Task: estimate the DFT (r2SCAN) result for Ni$_2$NbTiSi$_4$ (P4mm, #99).
Answer: volume per atom 13.5 Å^3/atom

Task: estimate the DFT-PBEsol result for a neutral rhodium-on-calcium antisite (Rh$_\text{Ca}$) in Zn$_3$RhCa$_2$ (R-3m, #166) (calculated in a cell of 24 atoms).
Answer: average DOS within approximately ±0.4 eV of the Fermi level 0.504 states/eV per atom

Task: estimate the DFT (r2SCAN) result for the (110) face of SnNiPdZr (F-43m, #216) (t$_{film}$ = 6.8 Å).
Answer: workfunction 4.14 eV

Q: What does rVV10 give for a neutral boron interstitial (B$_\text{i}$) in V$_3$MoSe$_8$ (Pm, #6) (24-atom supercell, referenced to the pure elements)?
A: The formation energy E$_f$ is 1.07 eV.

Task: estimate the DFT-PBEsol result for the (100) face of MoTaO$_4$ (I4$_1$md, #109) (t$_{film}$ = 6.9 Å).
Answer: workfunction 4.96 eV

Task: estimate the DFT (r2SCAN) result for S substituting for P in InAl3N3P (P3m1) (1 in 4).
Answer: unit cell dimension a 3.375 Å, cell length c 11.25 Å, mean dopant–neighbour distance over the 4 closest atoms 2.314 Å and volumetric strain based on volume per atom -0.151 %

Q: What does HSE06+D3 give for a sheet of ZrGeSeTe3 (Cmc21) (1 layer)?
A: The mean NN distance is 2.625 Å, the separation of the outermost nuclei along the surface normal is 7.635 Å, the unit cell dimension a is 3.926 Å and the unit cell dimension b is 10.29 Å.

Q: What does DFT-PBEsol give for Zn$_2$Ag$_3$CuGe$_2$Se$_8$ (C2, #5)?
A: The ΔE$_{mix}$ vs. I-42m Ag$_2$ZnGeSe$_4$ and I-42m Cu$_2$ZnGeSe$_4$ is 5.937 meV/atom.

Experiment gives PbCsI3 (Pnma) a formation enthalpy of -538.9 kJ/mol (solution calorimetry in DMSO).
Task: estimate the LAK result for γ-PbCsI$_3$ (Pnma, #62) (remark: doubtful: it includes the strain energy of another functional's geometry).
Answer: ΔE$_f$ -1.40 eV per atom

Task: estimate the hybrid DFT (HSE06) result for Zn$_3$Mg$_4$O$_7$ (R3, #146).
Answer: computed largest energy gap near the Fermi level 4.390 eV and computed occupied-unoccupied gap 4.390 eV

Q: What does DFT (r2SCAN) give for the (100) face of NbNaKOF$_5$ (P4/nmm, #129) (t$_{film}$ = 8.9 Å)?
A: The computed E$_{gap}$ is 4.55 eV.

Q: What does MACE-MPA-0 (machine-learned potential) give for Te substituting for S in SrLa2S2F4 (I4/mmm) (1 in 8)?
A: The substitution energy is 2.02 eV.

Task: estimate the r2SCAN+rVV10 result for a sheet of SnGeSSe (P21/m) (1 layer).
Answer: energy of cleavage 0.45 J/m²

Task: estimate the DFT (r2SCAN) result for boron at the silicon position (B$_\text{Si}$) (next to 4 Si) in GeSi$_2$ (Pmna, #53) (1 in every 16 substituted).
Answer: unit cell dimension a 3.845 Å, unit cell dimension b 11.50 Å, cell length c 5.467 Å, mean dopant–neighbour distance over the 4 closest atoms 2.084 Å and volumetric strain based on volume per atom -3.722 %

Q: What does OFR2 give for a thin film exposing the (100) face of AgPd$_8$Fe$_2$ (thickness ≈ 13 Å, indices referred to the ordered cell, Ru substituted for the outermost Fe)?
A: The magnetic moment is 0.42 Bohr magnetons per atom.

Task: estimate the DFT (r2SCAN) result for the (001) face of CuNi$_2$ (I4$_1$/amd, #141) (t$_{film}$ = 5.2 Å) (remark: doubtful).
Answer: magnetic moment 0.49 Bohr magnetons per atom

Q: What does DFT (r2SCAN) give for Pt$_3$PdLa$_4$P$_2$As$_2$O$_4$ (Fmm2, #42)?
A: The mean bond length at the Pt site for 4-fold coordination is 2.443 Å.

Task: estimate the DFT (r2SCAN) result for the (100) surface of BaNiGe (Pnma) (8.8 Å film).
Answer: workfunction 2.89 eV

Task: estimate the DFT-PBEsol result for the (11-20) face of ZnPd$_2$Mg$_6$ (P-3m1, #164) (t$_{film}$ = 4.6 Å) (remark: doubtful).
Answer: average DOS within approximately ±0.2 eV of the Fermi level 0.530 states/eV per atom

Q: What does DFT (LDA) give for a neutral vacant tellurium site (Va$_\text{Te}$) (site 4 of 6) in GaIn$_6$Te$_6$Se (Cm, #8) (42-atom supercell, referenced to the pure elements) (remark: doubtful: it includes the strain energy of another functional's geometry)?
A: The formation energy E$_f$ is 1.50 eV.

In experiments on bulk LuLiF4 (scheelite, I41/a), the band gap is 10.4 eV (single crystal).
Q: What does HISS+SOC give for the (001) face of scheelite LuLiF$_4$ (t$_{film}$ = 10.5 Å)?
A: The computed E$_{gap}$ is 9.87 eV.

Task: estimate the DFT (r2SCAN) result for VScO$_3$ (R-3, #148).
Answer: volume per atom 10.9 Å^3/atom

Task: estimate the DFT (r2SCAN) result for HfAuAl (P63/mmc).
Answer: unit cell dimension a 4.419 Å, cell length c 6.329 Å, density ρ 12.49 g/cm³, mean NN distance 2.701 Å and shortest nearest-neighbor distance 2.551 Å

Q: What does DFT (LDA) give for a neutral vacant gold site (Va$_\text{Au}$) in Cu$_3$Au$_2$ (R-3m, #166) (calculated in a cell of 35 atoms)?
A: The average DOS within approximately ±0.4 eV of the Fermi level is 0.260 states/eV per atom.